C5H8Cl8N6O4P6 (P-1): calculated and measured properties

### Volume
| source | value | notes |
|---|---|---|
| experiment | 15.34 Å³/atom | 120 K, diffraction |
| r²SCAN+rVV10 | 15.03 Å³/atom | calculated |